Simulation summary

Q: What does r2SCAN+rVV10 give for GeGa4Se7 [P-3m1]?
A: The mean density of states in a window of roughly ±0.4 eV centred on E<sub>F</sub> is 0.172 states/eV per atom.

Task: estimate the rVV10 result for C<sub>6</sub>H<sub>6</sub>AlIO<sub>2</sub> [P-1] (remark: doubtful).
Answer: directionally averaged hole effective mass (harmonic mean) 2.412 mₑ

Q: What does PBEsol give for Pb2ZnSn3S6 [C2/m] (remark: doubtful: the gap is so narrow that the bands may be inverted)?
A: The directionally averaged hole effective mass (harmonic mean) is 0.335 mₑ.

Q: What does r2SCAN give for KAgO<sub>2</sub> [Cmcm]?
A: The energy relative to the Pmmm phase is 5.62 meV/atom.

Q: What does LDA give for GeBr<sub>4</sub> (germanium(IV) bromide) [C2/c] (pressure: 8 GPa)?
A: The mean atomic volume is 23.2 Å3/atom.
In experiments on GeBr4 (P21/c) at ambient pressure, the volume is 34.68 Å³/atom (93 K, diffraction).

Q: What does r2SCAN give for Sr<sub>3</sub>PbCu<sub>2</sub>O<sub>6</sub> [P-1] (P-1-type order, 39% pairs of dissimilar atoms)?
A: The total-energy difference E − E(ordered C2) is 10.68 meV/atom.

Q: What does HSE06 give for Mn2FeCoC4 [I-4] (-3.6% uniaxial strain along [001]) (remark: doubtful)?
A: The E(ε) − E(0) is 4.420 meV/atom and the uniaxial normal stress (compression negative) is -3.785 GPa.

Q: What does PBEsol give for Lu2NiAl4Si2 [I4/mmm]?
A: The mean atomic volume is 16.9 Å3/atom.

Task: estimate the r2SCAN result for corundum-type V2O3 [R-3c] (+1.12% shear strain between [0001] and [11-20]).
Answer: average nearest-neighbor distance ⟨d<sub>NN</sub>⟩ 1.971 Å, shortest V–neighbor distance in the first coordination shell 1.970 Å and distance from vanadium to the furthest atom in its first coordination sphere 2.082 Å

Q: What does EV93 give for LiTlTiF6 [P312, trigonal]?
A: The orientationally averaged electronic relative permittivity ε<sub>r</sub>,∞ is 2.448, the static refractive index n(0) averaged over directions is 1.565 and the double refraction (n<sub>e</sub> − n<sub>o</sub>) is 0.042.

Q: What does PET-OMAD-S (machine-learned potential) give for K<sub>4</sub>TlInCl<sub>6</sub> [C2/m] ((010) biaxial strain, ε = +1%)?
A: The E(ε) − E(0) is 0.610 meV/atom and the direction-averaged in-plane stress σ<sub>ip</sub> (positive for tension) is 0.312 GPa.

Task: estimate the r2SCAN result for Ba<sub>4</sub>P<sub>2</sub>S [Fd-3m].
Answer: Hill-averaged shear modulus G<sub>H</sub> 6.32 GPa, Hill-averaged Young's modulus 17.70 GPa, elastic stiffness constant C<sub>11</sub> 33.47 GPa, elastic stiffness constant C<sub>12</sub> 27.51 GPa and elastic stiffness constant C<sub>44</sub> 10.39 GPa

Q: What does LDA give for Zr4TiIn5 [P4/mmm] (remark: doubtful: it includes the strain energy of another functional's geometry)?
A: The formation enthalpy is -0.36 eV/atom.

Task: estimate the EAM (force field) result for Zr4PtCu [I422] (+2% biaxial strain in the (100) plane, other dimensions held).
Answer: E(ε) − E(0) 11.32 meV/atom and direction-averaged in-plane stress σ<sub>ip</sub> (positive for tension) 4.396 GPa

Q: What does PBEsol give for FeCo<sub>2</sub>Ni<sub>9</sub> [P4/mmm] (pressure: 4 GPa)?
A: The total magnetic moment per atom is 0.95 μ_B/atom.

Q: What does r2SCAN give for NbMoAuAl5 [Pmm2]?
A: The mean atomic volume is 15.6 Å3/atom.

Q: What does HSE06 give for Zr<sub>4</sub>Ti<sub>4</sub>CdAg<sub>3</sub> [I4mm]?
A: The formation enthalpy is -0.05 eV/atom.

Q: What does EAM (force field) give for Zr5Ni4Al [P4/m] (-1.6% uniaxial strain along [110])?
A: The E(ε) − E(0) is 0.618 meV/atom and the uniaxial normal stress (compression negative) is -0.723 GPa.

Q: What does HSE06 give for Co<sub>3</sub>FePdNi<sub>3</sub> [P4mm]?
A: The mean atomic volume is 12.0 Å3/atom.

Q: What does HSE06 give for RbAlAsH [P63mc]?
A: The computed lowest direct band-gap energy E<sub>dir</sub> is 2.947 eV, the Hill-averaged shear modulus G<sub>H</sub> is 24.29 GPa, the Hill-averaged Young's modulus is 59.59 GPa, the elastic stiffness constant C<sub>11</sub> is 82.33 GPa, the elastic stiffness constant C<sub>12</sub> is 29.03 GPa and the elastic stiffness constant C<sub>13</sub> is 15.85 GPa.

Task: estimate the PBEsol result for Ti<sub>5</sub>NbCo<sub>6</sub> [Immm].
Answer: formation enthalpy -0.37 eV/atom

Q: What does r2SCAN give for BeHg3S2Te2 [R3m]?
A: The lowest zone-center optical phonon frequency (negative if imaginary) is 10.63 cm⁻¹.

Task: estimate the PBEsol result for Pt3Mn4 [R3] (remark: not the ground state).
Answer: aggregate shear-wave velocity V<sub>S</sub> 2.153 km s⁻¹ and θ<sub>D</sub> from the mean sound velocity 296.6 K

Task: estimate the r2SCAN result for Sc<sub>3</sub>AlO [Pm-3m] ((111) biaxial strain, ε = -1.5%).
Answer: mean density of states in a window of roughly ±0.2 eV centred on E<sub>F</sub> 0.636 states/eV per atom, E(ε) − E(0) 5.850 meV/atom and direction-averaged in-plane stress σ<sub>ip</sub> (positive for tension) -3.662 GPa